formula	space group	case	method	remark	result	experimental value
WNbP2Cl2	P-6m2	-	rev-vdW-DF2	-	E_form -0.11 eV atom⁻¹	-
BaAl2B2O7	R32	-	PBEsol	-	calculated electronic band gap 4.72 eV	optical gap 6.19 eV
ordered Mg0.375Zn0.625O	Cm	-	PBEsol	-	volume 11.9 Å³/atom	-
SrCaHf2O6	Pmm2	on the lattice of BaCaHf2O6	PBEsol	-	average nearest-neighbor distance 2.120 Å; mean Sr-site bond distance (CN = 12) 2.923 Å	-
ordered PbS0.5Se0.5	P4/nmm	+1.5% biaxial strain in the (001) plane, other dimensions held	r2SCAN	-	average electron effective mass 0.17 mₑ	-
ordered Sn0.5Si0.5SSe	-	sheet	HSE06	doubtful	conduction band minimum below the vacuum level 5.63 eV	-
ordered NbSeS0.5Te0.5	-	sheet, +1% uniaxial strain in its plane, at right angles to a shortest lattice vector	PBE	-	DOS within ~0.2 eV of E_F 0.854 states/eV per atom; strain-induced change in total energy 0.829 meV atom⁻¹; 2D uniaxial stress σ (positive in tension) 0.792 N/m	-
Cs5RbI6	P2/m	-	WC	without LO-TO splitting	maximum zone-center phonon frequency (no LO-TO splitting) 79 cm⁻¹	-
TaS2	-	sheet	PET-OMat-S (machine-learned potential)	without LO-TO splitting	maximum zone-center phonon frequency (no LO-TO splitting) 392 cm⁻¹	-
IrPt3Si4	Pm	-	PBE	-	DOS within ~0.2 eV of E_F 0.242 states/eV per atom	-
rutile HfO2	-	-	LDA	doubtful: it includes the strain energy of another functional's geometry	energy relative to the Pca21 phase 61.59 meV atom⁻¹	-
Ba2LiOsO6	Fm-3m	-	PBEsol	-	DOS within ~0.2 eV of E_F 0.503 states/eV per atom	-
CeAg2Ge2	I4/mmm	-	r2SCAN	-	calculated electronic band gap 0.00 eV	band gap 0 eV (metallic, no gap)
ordered Mg0.5Zn0.5O	P4mm	+1.5% uniaxial strain along [001]	HSE06@PBE	-	calculated smallest valence-to-conduction band gap at the same k-point 4.527 eV	Mg0.5Zn0.5O (alloy, P63mc): band gap 4.5 eV (film)
Ge3Cl8	P21/c	+0.8% uniaxial strain along [010]	rev-vdW-DF2	doubtful	average electron effective mass 1.45 mₑ	-
D019 Ti3Ga	-	-	PET-OMat-S (machine-learned potential)	-	elastic constant C11 -17.17 GPa; elastic constant C12 273.7 GPa; elastic constant C13 77.35 GPa; elastic constant C33 192.1 GPa; elastic constant C44 47.34 GPa	-
Mn6Ag3O13	C2/m	-	r2SCAN	-	maximum atom-resolved spin moment 3.560 μ_B	-
ordered W0.25Mo0.75S2	Imm2	-2% uniaxial strain along [001]	r2SCAN+D3(BJ)	-	volume 17.7 Å³/atom	-
Mn5FeSn2	Amm2	-	r2SCAN	-	volume 16.0 Å³/atom	-
ordered Ba0.5Ca0.5MnBi2	P4mm	+2% biaxial strain in the (100) plane	r2SCAN	not the ground state; doubtful	DOS within ~0.2 eV of E_F 0.511 states/eV per atom	-
BiSbTe3	-	sheet	LDA	-	minimum optical phonon frequency ω_min at the Γ point (imaginary modes negative) 45.61 cm⁻¹	-
ordered MgTe0.25S0.25Se0.5	Pm	-	PBEsol	-	E_form -1.15 eV atom⁻¹	-
CoNiSi	F-43m	-	PBE	-	DOS within ~0.2 eV of E_F 1.504 states/eV per atom; average electron speed at the Fermi level 1.987 10⁵ m/s; spin polarisation near the Fermi level -62.57 %; maximum atom-resolved spin moment 1.164 μ_B	-
ordered Ta0.5Nb0.5Sb	Imm2	-1.6% biaxial strain in the (100) plane	PBEsol	-	volume 20.3 Å³/atom	-